We ran hybrid DFT (HSE06) on AgNbMoO6 (P21) and found that its computed minimum vertical gap between the valence and conduction bands is 3.59 eV. When Mg2GaTe2I3 (P3m1) is calculated with r2SCAN+rVV10, the computed minimum vertical gap between the valence and conduction bands is 0.96 eV. We ran hybrid DFT (HSE06) on the barium copper scandium sulfide BaCuScS3 (Cmcm) and found that its computed minimum vertical gap between the valence and conduction bands is 2.00 eV. As measured, it has a band gap of 2.06 eV (powder, diffuse reflection spectroscopy). When TlSbSe2 (R3m) is calculated with hybrid DFT (HSE06), the computed minimum vertical gap between the valence and conduction bands is 0.50 eV. As measured, TlSbSe2 (monoclinic, P21) has a band gap of 0.82 eV (single crystal).